Simulation summary

Compound	Symmetry	System	Theory	Atomic volume [A^3/atom]	observed
Ba₂TaO₄	I4/mmm	at a pressure of 2 GPa	DFT (LDA)	15.1	-
Co₂AlSi₂	P3̄m1	-	PET-OMAD-S (machine-learned potential)	12.0	-
Mn₅Co	P6̄2m	-	OFR2	10.2	-
Sc₂CuRh₃Si₄	C222	-	DFT (PBEsol)	15.0	-
Ti₂PdCu	P4/mmm	-	DFT (PBEsol)	14.6	-
ZnCd₂Se₃	Cc	-	DFT (LDA)	25.3	-
rhombohedral lanthanum gallate	R3̄c	uniaxial strain ∥ [0001]: -1%	DFT (PBEsol)	11.6	unstrained LaGaO3 (R-3c): volume 11.91 Å³/atom (diffraction)
cadmium silicon arsenide (CdSiAs₂)	P4̄m2	-	vdW-DF2	27.3	-